DFT results

DFT-PBEsol run on BiHg₂InSr in C2/m, +1% biaxial strain in the (010) plane finished: atomic volume = 28.5 Å^3/atom
DFT-PBEsol run on B₂FeInO₆ in R3̄, spins up-up-down finished: average nearest-neighbour interatomic distance = 1.526 angstrom
DFT-PBEsol run on Br₄CuNa₂ in Cmmm finished: softest optical mode frequency at q = 0 (negative if unstable) = -54.70 cm^-1
DFT-r2SCAN run on Co₂CuSn₄ in C2/m finished: D_calc = 7.680 g cm⁻³, average nearest-neighbour interatomic distance = 2.560 angstrom, lattice parameter a = 11.65 angstrom, unit cell dimension b = 3.053 angstrom, unit-cell parameter c = 8.179 angstrom, β (conventional cell) = 102.6 deg
DFT-HSE06 run on Mg3ZnSeS2Te in Fmm2 finished: calculated E_gap = 2.41 eV
rSCAN run on Ni2Ge in P63/mmc, +1.6% uniaxial strain along [11-20] finished: calculated E_gap = 0.00 eV
DFT-PBEsol run on La₅O₁₂V₂ in C2/m, spins ferromagnetic (remark: doubtful) finished: electron effective mass m* = 1.79 mₑ
HSE06+D3(BJ) run on AsSb₅ in Cm, -0.8% biaxial strain in the (001) plane (remark: doubtful) finished: calculated direct band gap = 0.260 eV
DFT-HSE06 run on Cu3Ga in Fm-3m finished: density of electronic states g(E) within roughly 0.2 eV on either side of the Fermi level = 0.220 states/eV per atom, Fermi velocity averaged over the Fermi surface = 14.40 10⁵ m/s
DFT-PBEsol run on SrZn₅ in F4̄3m finished: formation energy from the elements = -0.04 eV/atom
DFT-r2SCAN run on Ni7Cu2 in P-31m finished: bulk modulus B0 = 204 GPa
WC run on Hg₂S₂SnTe in I4/mmm finished: density of electronic states g(E) within roughly 0.2 eV on either side of the Fermi level = 0.289 states/eV per atom
DFT (LDA) run on cadmium aluminate in R3m finished: calculated direct band gap = 2.096 eV
DFT-HSE06 run on PbSnO3 in C2/m, +1.5% biaxial strain in the (001) plane, other dimensions held finished: calculated direct band gap = 3.224 eV [experiment: unstrained PbSnO3 (Fd-3m): band gap 2.8 eV (powder, UV-vis diffuse reflectance)]
r2SCAN+D3(BJ) run on Al₄As₅In₂P in P3m1 finished: directionally averaged hole effective mass (harmonic mean) = 0.265 mₑ
DFT-r2SCAN run on In₂S₅Sr₂ in Ima2 finished: electron effective mass m* = 0.32 mₑ